{"formula": "LiGaTeS", "sg": "Pna2_1, No. 33", "case": "temperature: 300", "xc": "r2SCAN meta-GGA", "c-axis lattice thermal conductivity at 300 K from the Boltzmann transport equation with r2SCAN [W/m·K]": 6.31}
{"formula": "In2GeS", "sg": "I-42d, No. 122", "xc": "r2SCAN meta-GGA", "κ_L along a at 300 K (BTE, r2SCAN) [W/m·K]": 8.14, "r2SCAN lattice thermal conductivity κ_L in the b direction at 300 K from the phonon Boltzmann equation [W/m·K]": 8.14, "c-axis lattice thermal conductivity at 300 K from the Boltzmann transport equation with r2SCAN [W/m·K]": 7.80, "cutoff MFP giving half of the total lattice thermal conductivity at 300 K by the BTE with the r2SCAN meta-GGA [nm]": 117.3, "average LTC at 300 K excluding isotope scattering, from r2SCAN Boltzmann transport calculations [W/m·K]": 8.13, "four-phonon contribution to the total scattering rate of heat-carrying phonons at 300 K (BTE, r2SCAN) [%]": 19.9}
{"formula": "Sb3TeS2", "sg": "P-3m1, No. 164", "xc": "r2SCAN+D4", "total magnetic moment per atom [μ_B/atom]": 0.00}
{"formula": "AgZnGaTe3", "sg": "Cm, No. 8", "xc": "Boltzmann equation in the hybrid HSE06", "fractional contribution of the wave-like channel to κ_ph at T = 300 K (BTE, HSE06 force constants) [%]": 1.88, "ratio of largest to smallest principal lattice thermal conductivity at 300 K from the phonon Boltzmann equation at the HSE06 level": 1.29, "HSE06-BTE phonon thermal conductivity at 300 K, minimised over all directions [W/m·K]": 2.83, "mean frequency-normalised phonon linewidth at 300 K from HSE06 Boltzmann transport [%]": 1.99, "average κ_L at 300 K (HSE06, BTE) [W/m·K]": 3.20, "average lattice thermal conductivity at 300 K for a grain size of 20 nm (HSE06) [W/m·K]": 0.990}
{"formula": "RaMg2Sb2O8", "sg": "R-3, No. 148", "xc": "r2SCAN meta-GGA", "shear modulus G [GPa]": 35, "modulus of elasticity [GPa]": 86}
{"formula": "CaIn2P2", "sg": "P6_3/mmc, No. 194", "case": "temperature: 600, bands: hse06, carriers: holes, doping: 19", "xc": "strained cells' levels (r2SCAN, without spin-orbit coupling)", "valence-band deformation potential [eV]": 3.9}
{"formula": "La4PtIn12", "sg": "Im-3m, No. 229", "xc": "r2SCAN meta-GGA", "crystallographic density D_x [g/cc]": 8.01, "decomposition energy (negative if stable) [meV atom⁻¹]": 3, "E_coh [eV/atom]": 3.60, "DOS(E_F) [per eV per atom]": 0.24}
{"formula": "MnCr2O4", "sg": "Fd-3m, No. 227", "xc": "r2SCAN+U+rVV10", "V/N [Å³ per atom]": 10.7, "measured": "volume = 10.72 Å³/atom (diffraction)"}
{"formula": "Mg3IrO6", "sg": "R-3, No. 148", "xc": "Boltzmann equation in r2SCAN", "remark": "without scattering by spins", "ratio of largest to smallest principal lattice thermal conductivity at 300 K from the phonon Boltzmann equation at the r²SCAN level": 1.09, "lattice contribution to the thermal conductivity along the least conducting axis at 300 K, calculated by solving the BTE with the r²SCAN functional [W/m·K]": 5.12, "orientation-averaged phonon thermal conductivity at 300 K from r²SCAN Boltzmann transport calculations [W/m·K]": 5.42, "r2SCAN orientationally averaged lattice thermal conductivity κ_lat for 20 nm grains at 300 K [W/m·K]": 2.53}
{"formula": "Mn3(BO3)2", "sg": "Pnnm", "xc": "HSE06, on the structure from r2SCAN+U", "high-frequency dielectric constant (HSE06)": 3.30}
{"formula": "PrScGe", "sg": "I4/mmm, No. 139", "xc": "r2SCAN meta-GGA", "V/N [Å³ per atom]": 25.3}
{"formula": "SrAg2Si2", "sg": "I4/mmm, No. 139", "xc": "r2SCAN meta-GGA", "electrical resistivity due to phonon scattering at 300 K in the direction of highest conductivity, calculated with r²SCAN [micro-ohm cm]": 7.68}
{"formula": "HgWN2", "sg": "P6_3/mmc, No. 194", "xc": "r2SCAN meta-GGA", "ΔE_f [eV/atom]": 0.11}
{"formula": "Nb2CuSi2", "sg": "Immm, No. 71", "xc": "phonons alone in r2SCAN, at 300 K", "conduction-electron mean free path at 300 K calculated with r2SCAN plus any correction for spin-orbit interaction [nm]": 6.3, "intrinsic (phonon-limited) resistivity ρ at 300 K [micro-ohm cm]": 23.46}
{"formula": "zinc-blende TlP", "xc": "r2SCAN meta-GGA", "cutoff MFP giving half of the total lattice thermal conductivity at 300 K by the BTE with the r2SCAN meta-GGA [nm]": 641.1, "four-phonon contribution to the total scattering rate of heat-carrying phonons at 300 K (BTE, r2SCAN) [%]": 38.0}
{"formula": "ScNbO4", "sg": "Cmmm, No. 65", "xc": "G0W0 from r2SCAN (with r2SCAN's spin-orbit coupling added)", "minimum vertical band gap from one-shot GW with spin-orbit coupling [eV]": 3.91, "theoretical difference between the direct and fundamental band gaps (G0W0+SOC) [eV]": 0.07}
{"formula": "Ti4BN2", "sg": "Cmcm", "xc": "r2SCAN meta-GGA", "unscreened plasma frequency ω_p from the r²SCAN functional [eV]": 2.88, "300 K resistivity of 8-nm-wide square nanowires calculated with the r²SCAN functional [micro-ohm cm]": 42.9, "phonon-limited resistivity at 77 K from the Ziman formula (r2SCAN) [micro-ohm cm]": 2.58, "Drude mean free time of electrons at 300 K from the r2SCAN functional [fs]": 15.0, "temperature coefficient of the phonon-limited resistivity at 300 K in r2SCAN [% per K]": 0.459, "ρ_max/ρ_min over crystal directions in r2SCAN": 1.80}
{"formula": "Ag2Ga2Te3S", "sg": "C2, No. 5", "case": "temperature: 600, bands: hse06, carriers: holes, doping: 19", "xc": "AMSET without the carriers' screening of phonons (r2SCAN's bands fitted to HSE06's, with spin-orbit coupling)", "hole mobility at 600 K (AMSET) [cm²/(V s)]": 32, "μ_h (AMSET, 600 K, second-best axis) [cm²/(V s)]": 25, "relative contribution of polar optical phonons to hole scattering in the pure crystal at 600 K [%]": 93, "1/τ_POP (holes, pure crystal, 600 K) [per ps]": 83.4, "AMSET carrier mobility at a p-type doping level of 10¹⁹ cm⁻³ and T = 600 K [cm²/(V s)]": 24, "p-type conductivity at p = 10¹⁹ cm⁻³ and 600 K (AMSET) [S/cm]": 39}
{"formula": "CaPdBi2", "sg": "P4/nmm, No. 129", "case": "pH: 7", "xc": "a Pourbaix diagram (r2SCAN, with tabulated energies of ions and oxides)", "thermodynamic driving force for aqueous decomposition at pH 7 and a potential of 1.23 V [eV/atom]": 2.91, "fraction of non-O, non-H atoms dissolved or released as gas at pH 7 and 1.23 V [%]": 25, "volume ratio of oxygen-containing solid products to the parent phase at pH 7 and 1.23 V": 1.0}
{"formula": "Ba6ThO8", "sg": "Fm-3m, No. 225", "xc": "Boltzmann equation in r2SCAN", "wave-like tunneling fraction of the lattice thermal conductivity at 300 K calculated with r2SCAN [%]": 23.8, "ratio of largest to smallest principal lattice thermal conductivity at 300 K from the phonon Boltzmann equation at the r²SCAN level": 1.00, "lattice contribution to the thermal conductivity along the least conducting axis at 300 K, calculated by solving the BTE with the r²SCAN functional [W/m·K]": 1.60, "average frequency-normalised phonon broadening at 300 K at the r2SCAN level [%]": 7.9, "orientation-averaged phonon thermal conductivity at 300 K from r²SCAN Boltzmann transport calculations [W/m·K]": 1.60}
{"formula": "Ti6ON2", "sg": "P-31m, No. 162", "xc": "phonons alone in PBEsol, at 300 K", "electron mean free path at 300 K [nm]": 2.4}
{"formula": "Zn3Al2O6", "sg": "R3m", "xc": "r2SCAN meta-GGA", "ΔE_f [eV/atom]": -2.32}
{"formula": "NaZn4Sb3", "sg": "P6_3/mmc, No. 194", "case": "(10-11) slab", "xc": "r2SCAN+rVV10", "surface energy γ [J/m²]": 0.49}
{"formula": "Ba2In2O5", "sg": "Ima2", "xc": "r2SCAN meta-GGA", "remark": "without LO-TO splitting", "top zone-centre optical mode [cm-1]": 643}
{"formula": "Zn4TeSe2S", "sg": "I-42m, No. 121", "xc": "r2SCAN meta-GGA", "highest principal lattice thermal conductivity (LTC) at 300 K from an r2SCAN phonon BTE calculation [W/m·K]": 12.89}
{"formula": "NaAlH4", "sg": "I41/a", "xc": "HSE06 hybrid DFT", "theoretical E_gap [eV]": 5.81}
{"formula": "Ca2NiTeO6", "sg": "P21/c", "xc": "r2SCAN+U", "Λ_50 (r2SCAN+U phonon BTE, 300 K) [nm]": 31.2, "four-phonon scattering fraction for heat-carrying modes at 300 K from the Boltzmann transport equation with r2SCAN+U [%]": 8.8}
{"formula": "Sc2N", "sg": "Fd-3m", "xc": "r2SCAN+rVV10", "ΔE_f [eV/atom]": -1.47}
{"formula": "CaSc2Te4", "sg": "C2/m, No. 12", "case": "temperature: 300", "xc": "Boltzmann equation in r2SCAN+rVV10", "orientation-averaged phonon thermal conductivity at 300 K from r²SCAN Boltzmann transport calculations [W/m·K]": 3.69, "lattice contribution to the thermal conductivity along the least conducting axis at 300 K, calculated by solving the BTE with the r²SCAN functional [W/m·K]": 2.25, "ratio of largest to smallest principal lattice thermal conductivity at 300 K from the phonon Boltzmann equation at the r²SCAN level": 2.24, "average frequency-normalised phonon linewidth at 300 K (Boltzmann transport, r2SCAN) [%]": 1.72, "fractional contribution of intermode tunnelling to κ_ph at T = 300 K from the phonon Boltzmann equation in r2SCAN [%]": 3.09}
{"formula": "CaCu5-type YCu5", "sg": "P6/mmm, No. 191", "case": "(11-21) slab", "xc": "r2SCAN meta-GGA", "work function Φ [eV]": 3.93}
{"formula": "Sm2Te3", "sg": "Pnma, No. 62", "xc": "r2SCAN meta-GGA", "bulk modulus B [GPa]": 54}
{"formula": "BaIn2I6", "sg": "R3, No. 146", "xc": "AMSET (on r2SCAN's bands)", "electron mobility in the photodiode [cm²/(V s)]": 1.8, "photodiode hole mobility μ_h [cm²/(V s)]": 0.9}